DFT results

Ta₂NbMn₃Co₃Ga₃ (Imm2, #44) by GGA-PBEsol → computed band gap 0.0 eV
SnSi₃O₈ (P1, #1) by HSE → computed band gap 5.7 eV
Cs₃KRb₂Au₃Cl₃ (Cm, #8) by HSE → computed band gap 3.3 eV
Sc₂InYN₄ (P4mm, #99) by evGW0@r²SCAN → computed band gap 1.3 eV
SrSe₂ (C2/c, #15) by DD-r²SCANH+SOC → computed band gap 1.7 eV
Al6AsPS4 (C2/m) by GGA-PBEsol → computed band gap 0.0 eV
KBC (P6₃/mmc, #194) by HSEsol → computed band gap 1.0 eV
TiSi3C4 (Pmm2), +1% biaxial strain in the (001) plane, other dimensions held by DFT-LDA → computed band gap 1.3 eV
LaRu₂GeP (I4mm, #107) by HSE → computed band gap 0.0 eV
RuPd₅ (P6̄2m, #189), uniaxially strained by +3% along [112̄0], zero transverse strain by DFT-LDA → computed band gap 0.0 eV
AgRu₂ (I4/mcm, #140) by HISS → computed band gap 0.0 eV
B2AsP (P3m1), 3 + 3 superlattice by GGA-PBEsol → computed band gap 0.7 eV
SnTeSe (P1, #1) by vdW-DF3-opt2 → computed band gap 0.0 eV
BeCd₂Zn₂Se₅ (Imm2, #44) by r²SCAN → computed band gap 1.6 eV
LuAlWO₆ (P312, #149), with the lattice vectors of LaAlWO₆ by HSE → computed band gap 4.5 eV
TeO₂ (C2, #5), -1.5% (100) biaxial strain by r²SCAN+SOC → computed band gap 3.4 eV; vs measured: unstrained TeO2 (P41212): band gap = 3.58 eV (powder, 295 K, diffuse reflectance)
PtCu5 (P4/mmm) by GGA-PBEsol → computed band gap 0.0 eV
YAlF6 (Fm-3m), -1.5% biaxial strain in the (001) plane by LDA (VWN) → computed band gap 7.2 eV
Pb₂SnS₂Te (P3̄m1, #164) by CAM-B3LYP → computed band gap 2.8 eV
BaSn₂S₃ (P3̄m1, #164) by B3PW91 → computed band gap 1.5 eV
InGa₂AlO₆ (R3̄, #148), under 5 GPa pressure by HSEsol → computed band gap 4.5 eV
Cs4TlI4Cl (I4) by HSE → computed band gap 4.7 eV
chalcopyrite CuInSe2 (I-42d) by mTASK → computed band gap 0.5 eV; vs measured: band gap = 1.0 eV (chalcopyrite, direct)
YCo₂SiAs (I4mm, #107) by r²SCAN+rVV10 → computed band gap 0.0 eV